First-principles data

[HSE06] Y₂NiZn [P4/mmm]: lowest optical phonon at the zone centre (negative if imaginary) = 92.90 cm⁻¹
[PET-OMat-S (machine-learned potential)] K₂VI₃F [Immm]: lowest optical phonon at the zone centre (negative if imaginary) = 31.41 cm⁻¹
[HSE06] Ti2WIn [P4/mmm], +3% uniaxial strain along [110]: lowest optical phonon at the zone centre (negative if imaginary) = 111.2 cm⁻¹
[r2SCAN] La₂AlInO₆ [R3̄]: lowest optical phonon at the zone centre (negative if imaginary) = 46.98 cm⁻¹
[PBEsol] BaZnGe [P6₃/mmc], +0.8% biaxial strain in the (0001) plane: lowest optical phonon at the zone centre (negative if imaginary) = 64.30 cm⁻¹
[PBEsol] Y3Zn2Si [P4/mmm]: lowest optical phonon at the zone centre (negative if imaginary) = 70.42 cm⁻¹
[LDA] Si2Te [Cmcm], at 8 GPa: lowest optical phonon at the zone centre (negative if imaginary) = 15.39 cm⁻¹
[PBEsol] Ga₇P₃As₃Sb [R3m], +1.2% uniaxial strain along [0001]: lowest optical phonon at the zone centre (negative if imaginary) = 33.31 cm⁻¹
[LDA] La₃CoSn [Pm3̄m]: lowest optical phonon at the zone centre (negative if imaginary) = 58.20 cm⁻¹
[PBEsol] AgGaSe2O8 [C2/m], -1% biaxial strain in the (001) plane: lowest optical phonon at the zone centre (negative if imaginary) = 38.43 cm⁻¹
[r2SCAN] β-silicon nitride, -2.25% uniaxial strain along [11-20], other dimensions held: lowest optical phonon at the zone centre (negative if imaginary) = 174.0 cm⁻¹, mean electronic relative permittivity = 3.983, long-wavelength refractive index (mean over directions) = 1.996 [lab value: unstrained Si3N4 (P63/m): electronic permittivity 4; unstrained Si3N4 (β, P63/m): refractive index 2.05 (at 589 nm, least principal value)]
[SG4] BaRhIrSn2 [I-4m2]: lowest optical phonon at the zone centre (negative if imaginary) = 82.15 cm⁻¹